According to GGA-PBE, a (010)-oriented surface of AuLiTe4 (P2/c) (13.1 Å thick layer) has an IP of 4.17 eV.

According to GGA-PBE, the (001) surface of CeO2 (I41/amd) (5.9 Å film) has an IP of 4.84 eV. In experiments on CeO2 (Fm-3m), the ionisation energy is 7.55 eV (film, (111) face, photoelectron spectroscopy).

At the r²SCAN level, a (111)-oriented surface of Mg3P2 (Pn-3m) (6.9 Å thick layer) shows an IP of 4.24 eV.

At the vdW-DF-cx level, the (11-20) surface of SrBi2O6 (P-31m) (11.1 Å film) shows an IP of 7.00 eV.

According to GGA-PBEsol, a (100)-oriented surface of KGaF4 (I-4m2) (7.4 Å thick layer) has an IP of 8.57 eV.

At the PBE0@PBE level, a (001)-oriented surface of rock-salt AgCl (5.5 Å thick layer) shows an IP of 7.34 eV. In experiments on AgCl (Fm-3m), the ionisation energy is 7.55 eV (UPS).

According to LDA+SOC, a two-dimensional crystal of WSSe (P-3m1) (5 monolayers) (remark: doubtful) has an IP of 4.66 eV.

According to PBE+D3(BJ), a sheet of beta-GaSe (P63/mmc) (4 layers) has an IP of 5.21 eV. In the lab, GaSe (P-6m2) shows an ionisation energy of 5.4 eV (ultraviolet photoemission in ultrahigh vacuum).

According to RPBE, the (010) surface of SnSiO4 (Cmmm) (9.8 Å film) has an IP of 6.84 eV.

According to GGA-PBE, a (11-20)-oriented surface of InGa4P3As2 (R3m) (8.0 Å thick layer) has an IP of 5.17 eV.

At the GGA-PBEsol level, a (110) slab of ZnSe (ca. 12 Å thick) shows an IP of 5.67 eV.

At the HSE level, a (11-20)-oriented surface of Pb2SnSe3 (P-3m1) (8.6 Å thick layer) shows an IP of 4.74 eV.